Calculated properties

alpha-NaFeO2-type SrHfN2 in R-3m | SCAN | calculated lowest direct bandgap 1.165 eV
yttrium oxyfluoride in P4/nmm, #129 | HSE06 | calculated electronic band gap 4.34 eV [experimental value: YOF (R-3m): band gap 7.2 eV (powder)]
intermetallic IrPt3 in Cmmm, #65 | r²SCAN | volume 15.0 Å3/atom
VCo3S4 (vanadium cobalt sulfide) in P-43m, #215 | MACE-MPA-0 (machine-learned potential) (remark: without LO-TO splitting) | highest Γ-point phonon frequency 373 1/cm
CdZn7S5Se3 in P3m1, #156 | GGA-PBEsol | C13 43.00 GPa | C33 132.7 GPa | C44 24.15 GPa | Poisson's ratio (Hill) 0.318 | aggregate compressional wave velocity VP 4.764 km s⁻¹ | aggregate shear-wave velocity VS 2.463 km s⁻¹
MgCd4SeS4 in I-4, #82 | evGW0@PBEsol | calculated electronic band gap 2.32 eV
MgP2 (magnesium phosphide) in Pna2_1, #33 | r²SCAN (remark: without LO-TO splitting) | highest Γ-point phonon frequency 466 1/cm
rhombohedral molybdenum disulfide | r²SCAN+D3(BJ) (remark: without LO-TO splitting) | highest Γ-point phonon frequency 471 1/cm [experimental value: MoS2 (P63/mmc): highest zone-centre phonon 470 cm⁻¹ (300 K, infrared reflectivity)]
intermetallic YPd2AgGa2 in P-3m1, #164 | GGA-PBEsol | basal-plane ρλ 9.460 10⁻¹⁶ Ω m² | c-axis resistivity scaling figure of merit (ρ0λ) 13.29 10⁻¹⁶ Ω m² | Poisson's ratio (Hill) 0.344 | aggregate compressional wave velocity VP 4.357 km s⁻¹ | aggregate shear-wave velocity VS 2.126 km s⁻¹ | ΘD (elastic) 274.3 K
fcc silver, +3% isotropic strain within the (111) plane | LDA | basal-plane ρλ 8.902 10⁻¹⁶ Ω m² | c-axis resistivity scaling figure of merit (ρ0λ) 8.439 10⁻¹⁶ Ω m²
intermetallic Nb2ReZn in P4/mmm, #123 | BLYP | enthalpy of formation -0.07 eV/atom
Pb2CuAuO4 (lead copper gold oxide) in P4/mmm, #123 | HSE06 | softest optical mode frequency at q = 0 (negative if unstable) -85.30 1/cm
ordered BCl1.5I1.5 in Pm, #6 | rVV10 | volume 32.4 Å3/atom
WRh2Cu in I4/mmm | GGA-PBEsol | near-Fermi-level density of states (DOS, window half-width ≈ 0.2 eV) 0.446 states/eV per atom | ⟨vF⟩ 5.582 10⁵ m/s | arithmetic mean of the Voigt and Reuss shear moduli 117.7 GPa | Hill Young's modulus EH 310.6 GPa | C11 370.2 GPa | C12 230.8 GPa
Cs2InGaSe4 in C2 | HSE06 (remark: doubtful) | harmonic mean of the directional hole effective masses 1.362 m_e
KNa2TlCl4 (potassium sodium thallium chloride) in P2/m, #10 | GGA-PBEsol | harmonic mean of the directional hole effective masses 1.385 m_e | arithmetic mean of the Voigt and Reuss shear moduli 10.99 GPa | Hill Young's modulus EH 28.39 GPa | Poisson's ratio (Hill) 0.291 | aggregate compressional wave velocity VP 3.314 km s⁻¹ | aggregate shear-wave velocity VS 1.799 km s⁻¹